Computed values

Within DFT-HSE06, alpha-MoO3 (Pnma) is found to have a computed minimum direct band gap of 4.24 eV. As measured, MoO3 (orthorhombic alpha-MoO3, Pnma) has a smallest direct gap of 3.2 eV (nanostructure, diffuse reflectance spectroscopy).